- GeSi2N4 in Pm: PBE+D3 directionally averaged hole effective mass (harmonic mean) 1.099 m₀
- CdCuGa4O8 in F-43m: MACE-MPA-0 (machine-learned potential) wavenumber of the lowest-lying optical phonon at the Brillouin zone centre (negative if imaginary) 112.6 cm^-1
- H<sub>2</sub>YGaO<sub>4</sub> in Pm, #6: DFT (PBEsol) calculated min. direct gap 3.162 eV
- Sn3GeSi2N8 in C2: DFT (PBE) directionally averaged hole effective mass (harmonic mean) 1.577 m₀
- tantalum(IV) carbide in P3m1, #156: PET-OMAD-S (machine-learned potential) mean atomic volume 13.8 Å^3/atom [observed: TaC (Fm-3m): volume = 11.04 Å³/atom (diffraction)]
- B1 sodium iodide, +2.4% (001) biaxial strain: DFT (PBE) (remark: without LO-TO splitting) highest-frequency Γ mode without LO–TO splitting 118 cm^-1 [observed: NaI (Fm-3m): highest zone-centre phonon = 115 cm⁻¹ (film, far-infrared transmission)]
- thiogallate-type cadmium aluminum sulfide, -1% (110) biaxial strain: rSCAN calculated min. direct gap 3.519 eV [observed: unstrained CdAl2S4 (I-4): band gap = 3.94 eV (single crystal, 85 K, transmittance and reflectance)]
- PbSiC<sub>2</sub> in R3m, #160: DFT (PBEsol) (remark: without LO-TO splitting) highest-frequency Γ mode without LO–TO splitting 809 cm^-1
- mercury zinc selenide HgZnSe<sub>2</sub> in C2/m, #12: hybrid DFT (HSE06) calculated bandgap 0.00 eV
- mercury thiochromite in Fd-3m, #227, uniaxial strain ∥ [001]: +1.5%: DFT (PBEsol) density ρ 5.452 g/cm3, average nearest-neighbour interatomic distance 2.399 Å, minimum first-shell coordination distance d<sub>min</sub> of Hg 2.501 Å, maximum distance from Hg to its first-shell neighbors 2.501 Å, average transverse strain -0.581 % [observed: unstrained HgCr2S4 (spinel, Fd-3m): density = 5.32 g/cm³]
- potassium tetrafluoroargentate(II) in Cmmm, #65: SevenNet-0 (machine-learned potential) heat of formation -2.01 eV/atom
- nickelous carbonate in R-3c, #167: PET-OMat-S (machine-learned potential) mean atomic volume 9.3 Å^3/atom [observed: volume = 9.05 Å³/atom (diffraction)]